First-principles data

Crystal	Space group	Case	experiment	Method	Result
Mn₄Co₄CN	P4/mmm	-	-	GGA-PBEsol	largest local spin magnetic moment μ_spin 2.190 μ_B
MnCoAs₂O₇	C2	-	-	PBE+U	largest local spin magnetic moment μ_spin 4.640 μ_B
MnB2SnO6	R-3	-	-	PBE+U	largest local spin magnetic moment μ_spin 4.660 μ_B
CsFeAlF6	Imma	-	-	PBE+U	largest local spin magnetic moment μ_spin 3.790 μ_B
EuZn2PAs	P3m1	-	-	GGA-PBE	largest local spin magnetic moment μ_spin 6.564 μ_B
CoO	I4̄m2	-	CoO (rock salt, Fm-3m): ordered moment 3.8 μB (for Co)	DFT-LDA	largest local spin magnetic moment μ_spin 1.905 μ_B
CdCrO₃	Pnma	-	-	r2SCAN meta-GGA	largest local spin magnetic moment μ_spin 2.010 μ_B
CrSBr	Pmmn	AFM stacking of FM (110) layers	CrSBr (orthorhombic FeOCl-type, Pmmn): ordered moment 3.09 μB (for Cr, 1.8 K, neutron powder diffraction)	DFT-LDA	largest local spin magnetic moment μ_spin 3.101 μ_B
V2Bi2Al2O9	Pbam	-	-	r2SCAN meta-GGA	largest local spin magnetic moment μ_spin 1.770 μ_B
CsRbVF₅	Cmcm	-	-	r2SCAN meta-GGA	largest local spin magnetic moment μ_spin 1.840 μ_B
NaLa₂FeO₆	R3̄	+2% biaxial (112̄0) strain at constant perpendicular cell length	-	GGA-PBEsol	largest local spin magnetic moment μ_spin 2.335 μ_B; strain energy 7.009 meV/atom; avg. in-plane stress (+ = tension) 4.627 GPa
Co2CrVO6	C2	-	-	PBE+U	largest local spin magnetic moment μ_spin 2.880 μ_B
Cs₃CoGe₄	Pmmn	-	-	GGA-PBE	largest local spin magnetic moment μ_spin 0.880 μ_B
ScBi₂FeO₆	R3	-	-	GGA-PBEsol	largest local spin magnetic moment μ_spin 3.909 μ_B
RbFeBr4	P4/mmm	-	-	r2SCAN meta-GGA	largest local spin magnetic moment μ_spin 3.785 μ_B
AuCrO₂	C2/m	-	-	LDA (VWN)+U	largest local spin magnetic moment μ_spin 2.636 μ_B
BaYNiF7	C2/c	-	-	PBE+U	largest local spin magnetic moment μ_spin 1.840 μ_B
AgCrSeTe	R3m	+3% biaxial strain in the (0001) plane	-	DFT-LDA	largest local spin magnetic moment μ_spin 2.850 μ_B; avg. in-plane stress (+ = tension) 2.628 GPa
Pd₂MgNiO₄	C2/m	-	-	HSE06 hybrid DFT	largest local spin magnetic moment μ_spin 0.809 μ_B
LiCr2InF8	I422	+1.2% biaxial strain in the (001) plane	-	LDA+U	largest local spin magnetic moment μ_spin 3.776 μ_B
Cs2FeCoF6	P-3m1	-	-	r2SCAN meta-GGA	largest local spin magnetic moment μ_spin 3.800 μ_B
Rb₂Cr₆O₁₃	C2/m	-	-	PBE+U	largest local spin magnetic moment μ_spin 2.580 μ_B
AgFeF₄	Cmmm	-1% [100] uniaxial strain	-	GGA-PBEsol	largest local spin magnetic moment μ_spin 3.959 μ_B; strain energy 0.631 meV/atom; uniaxial normal stress (compression negative) -1.105 GPa
ScFeCl₆	-	nanosheet, biaxially strained in plane by +1%	-	PW91	largest local spin magnetic moment μ_spin 3.886 μ_B